Simulation summary

With DFT-PBEsol, we obtain for a slab model of the (11-20) surface of ordered Mg0.5Cd0.5S (~8 Å thick ({110} of the parent cubic lattice), outermost S replaced by Se) an electron affinity χ of 3.95 eV.

Calculations on the (010) surface of β-lithium metagallate (9.6-Å-thick slab) with DFT-PBEsol yield an electron affinity χ of 3.71 eV.

Calculations on an ultrathin sheet of MgMnZn2Cl8 with DFT (LDA) yield an electron affinity χ of 4.63 eV.

Calculations on the (11-20) surface of CdHgSSe (space group R3m) (4.3-Å-thick slab) with PBE+D3 yield an electron affinity χ of 3.64 eV.

With DFT-PBEsol, we obtain for the (010) surface of ordered Hf0.5Zr0.5O2 (space group Pmmn) (7.1-Å-thick slab) an electron affinity χ of 2.37 eV.

Experiment gives Cu2O (cuprite, Pn-3m) an electron affinity of 3.2 eV. Calculations on the (111) surface of cuprite red copper oxide (9.8-Å-thick slab) with DFT-PBE yield an electron affinity χ of 4.26 eV.

With DFT-PBEsol, we obtain for the (11-20) surface of TlInS2-III (space group P63/mmc) (9.6 Å film) an electron affinity χ of 4.01 eV.

With DFT (LDA), we obtain for an ultrathin sheet of MoSeTe (space group P63mc) (number of layers: 1) (remark: doubtful) an electron affinity χ of 3.63 eV.